According to GFN1-xTB (tight binding), alpha-N₄Si₃ (space group P31c) (uniaxial strain ∥ [0001]: -1.5%, transverse dimensions constant) has an average electron effective mass of 0.84 m0. In experiments on N4Si3 (amorphous), the electron mass is 0.5 m_e (film, approximate value).
At the PET-OMAD-S (machine-learned potential) level, CsSr₄ (space group R-3m) shows a B_0 of 9 GPa.
At the DFT-LDA level, NiPdPt₂ (space group Pmmm) (uniaxial [010] strain of -2.4%) shows a net spin moment of 0.00 μ_B/atom.
At the GGA-PBEsol level, ordered In₀.₈Al₀.₂N (space group C2/m) (under biaxial strain of +1% in the (001) plane) shows an average electron effective mass of 0.10 m0.
According to TASK, WMoTe4 (space group P-6m2) has a hole effective mass m_h* harmonically averaged over directions of 0.536 m0.
At the DFT-LDA level, RuCo4Si10 (space group Immm) (+1.5% biaxial strain in the (001) plane, other dimensions held) shows a density of states within about 0.4 eV of the Fermi energy of 0.452 states/eV per atom.
At the GGA-PBE level, PtS₈Zr₃ (space group R-3m) shows a hole effective mass m_h* harmonically averaged over directions of 0.674 m0, a G_Hill of 22.44 GPa, a polycrystalline Young's modulus (Hill) of 56.24 GPa, a C11 of 81.16 GPa and a C12 of 23.69 GPa.
According to PET-OMAD-S (machine-learned potential), CN₃Zr₆ (space group R3) has a B_0 of 176 GPa.
At the WC level, ordered W₀.₆Mo₀.₄ (space group Fmmm) (under biaxial strain of -3% in the (001) plane) shows a density of states within about 0.2 eV of the Fermi energy of 0.532 states/eV per atom.
At the GGA-PBE level, CeZn5 (space group P6/mmm) (remark: doubtful: the pseudopotential, basis or grid may have caused an error) shows a density of states within about 0.2 eV of the Fermi energy of 0.357 states/eV per atom, a DOS spin polarization near E_F of 8.22 % and a largest single-site spin moment (m_max) of 1.018 μB.
According to DFT-LDA, N₇Nb₄Ta₃ (space group C2/m) (P = 6 GPa) has a density of states within about 0.4 eV of the Fermi energy of 0.372 states/eV per atom.
According to GLLB-SC, KCsClI (space group P4/mmm) (at 0.5 GPa) has an average electron effective mass of 0.50 m0.
According to rigid-ion Morse (force field), TiSiO4 (space group Cmmm) (-1.5% biaxial strain in the (010) plane) (remark: without LO-TO splitting) has a top zone-centre optical mode of 981 1/cm.
At the GGA-PBEsol level, ordered Si₀.₅Ge₀.₅ (space group P3m1) (under biaxial strain of +3.6% in the (0001) plane, other dimensions fixed) shows a strain energy per atom of 33.02 meV per atom and an avg. in-plane stress (+ = tension) of 6.319 GPa.
At the GGA-PBE level, LiMg14SbO16 (space group P4/mmm) (+1.5% biaxial strain in the (110) plane) shows a calculated min. direct gap of 1.480 eV.
At the PET-OMAD-S (machine-learned potential) level, ordered GaP₀.₇₅As₀.₂₅ (space group Cm) (uniaxial [010] strain of +1.5%) shows a strain energy per atom of 1.626 meV per atom and a σ (uniaxial, tension positive) of 1.653 GPa.
According to rev-vdW-DF2, CuO₂Sn (space group Imma) has an average volume per atom of 17.1 Å³ per atom.
At the PBE+U level, Cr₂Ir₂KO₈ (space group C2/m) shows a net spin moment of 0.39 μ_B/atom.
According to MACE-MPA-0 (machine-learned potential), Ba₄O₁₅PbSn₅ (space group P4/mmm) (remark: without LO-TO splitting) has a top zone-centre optical mode of 668 1/cm.
At the MACE-MPA-0 (machine-learned potential) level, Ag2LiScCl6 (space group Fm-3m) shows an average volume per atom of 23.5 Å³ per atom.
According to GGA-PBE, Cu2CdTiS4 (space group I-42m) has an average volume per atom of 20.6 Å³ per atom.
According to HSE06@PBE, ordered Ge₀.₅Si₀.₅C (space group P-3m1) has a calculated band gap E_g of 1.80 eV.
According to PW91, CdLaNiSi (space group Cmmm) has a density of states within about 0.2 eV of the Fermi energy of 0.718 states/eV per atom.
At the PET-OMAD-S (machine-learned potential) level, C11b Si₂W (uniaxial [110] strain of +1.2%) shows a strain energy per atom of 2.443 meV per atom and a σ (uniaxial, tension positive) of 4.831 GPa.
According to revPBE+D3(BJ), OSn (space group Pmn2₁) (uniaxial strain ∥ [001]: +2%, transverse dimensions constant) (remark: doubtful: it relaxed to a cell whose proportions differ from the given one's by over 8%) has a hole effective mass m_h* harmonically averaged over directions of 1.083 m0, a strain energy per atom of 0.878 meV per atom and a σ (uniaxial, tension positive) of 0.782 GPa.
According to SevenNet-0 (machine-learned potential), BaO₃Ti (space group Cmcm) (P = 4 GPa) has a G_Hill of 86.09 GPa, a polycrystalline Young's modulus (Hill) of 217.8 GPa and a ΔH relative to Pm-3m of 216.1 meV per atom. In the lab, BaO3Ti (P4mm) at ambient pressure shows a Young's modulus of 118 GPa (298 K, commercial ceramic). In the lab, BaO3Ti (tetragonal, P4mm) at ambient pressure shows a shear modulus of 67 GPa (293 K, polycrystal average from single-crystal data).
According to r2SCAN+rVV10, As₂GaIn₂Sb (space group P3m1) (constrained to the In₂GaP₂Sb lattice) has a calculated band gap E_g of 0.00 eV.
At the GGA-PBE level, CsCl-type AlCo (P = 1.5 GPa) (remark: without LO-TO splitting) shows a top zone-centre optical mode of 332 1/cm.
According to DFT-LDA, cubic GaN (remark: without LO-TO splitting) has a top zone-centre optical mode of 552 1/cm. As measured, it has a highest zone-centre phonon of 552 cm⁻¹.
At the GGA-PBEsol level, Ga₄Ni₃ (space group C2/m) shows an average volume per atom of 14.0 Å³ per atom. Measurements on Ga4Ni3 (Ia-3d) find a volume of 13.27 Å³/atom (diffraction).
At the MS2 level, ordered Hf₀.₅Zr₀.₂₅Ti₀.₂₅O₂ (space group Cmm2) (uniaxial [100] strain of -3%) shows a hole effective mass m_h* harmonically averaged over directions of 1.957 m0.
At the PW91 level, Ir₂O₈TiW (space group Pm) shows an average volume per atom of 11.1 Å³ per atom.